{"formula": "CoSiTi", "sg": "P-62m, no. 189", "case": "As replacing Si (next to 3 Co and 6 Ti), 11.1% As", "xc": "GGA-PBE", "a [angstrom]": 6.044, "cell length c [angstrom]": 3.703, "⟨dNN⟩ (dopant site, 9-fold coordination) [angstrom]": 2.529, "ΔV_atom/V_atom [%]": 0.457}
{"formula": "1T-Se2Ti", "case": "two-dimensional (2D) nanosheet, 4 layers", "xc": "PBE+D2", "calculated band gap Eg [eV]": 0.00, "observed": "Se2Ti (normal phase, 2 trilayers, P-3m1): band gap 0.05 eV (few layers, film, 2 layers, 300 K, ARPES lineshape fitting)"}